Computed values

When α-TeO2 (P41212) (-3.6% uniaxial strain along [110], other dimensions held) is calculated with r²SCAN, the hole effective mass (harmonic mean over directions) is 1.777 m_e, the strain energy E_s is 8.540 meV per atom and the σ_uniaxial (tensile > 0) is -5.062 GPa. When TiS₃ (P2₁/m) ((001) plane strained biaxially by -1.5%) is calculated with GFN1-xTB (tight binding), the hole effective mass (harmonic mean over directions) is 1.408 m_e. Measurements on unstrained TiS3 (P21/m) find a hole mass of 0.37 m_e (along a, nano-ARPES).